cubic ZrO₂ (Fm3̄m) by r2SCAN+rVV10 => volume per atom 10.9 A^3/atom; vs lab value: volume 10.99 Å³/atom (diffraction)
Cu3SbS3 (R3c) by PET-OMat-S+D3(BJ) (machine-learned potential) => volume per atom 17.2 A^3/atom; vs lab value: Cu3SbS3 (I-43m): volume 19.51 Å³/atom (diffraction)
ScIn₃C₃ (P6̄m2) by GGA-PBEsol => volume per atom 17.5 A^3/atom
TiSiN₂O (Cc) by MS2 => volume per atom 14.1 A^3/atom
ZrNbN₂ (P4/mmm) by WC => volume per atom 11.2 A^3/atom
2H-AlP by GGA-PBE => volume per atom 20.9 A^3/atom
Hf4TaC5 (R-3m) by GGA-PBEsol => volume per atom 12.0 A^3/atom
HfSi (Cmmm) by GGA-PBEsol => volume per atom 17.1 A^3/atom; vs lab value: HfSi (Pnma): volume 16.97 Å³/atom (diffraction)
GeSiP2 (P3m1), at 0.5 GPa by rVV10 => volume per atom 23.3 A^3/atom
B₂NP (Cm), ε_biax = -0.75% in the (001) plane by GFN1-xTB (tight binding) => volume per atom 8.8 A^3/atom
VSn3S8 (P2/m), -0.75% uniaxial strain along [100] by PBE+D3(BJ) => volume per atom 21.0 A^3/atom
Cu (Im3̄m) by r²SCAN => volume per atom 11.5 A^3/atom; vs lab value: Cu (Fm-3m): volume 11.50 Å³/atom (diffraction)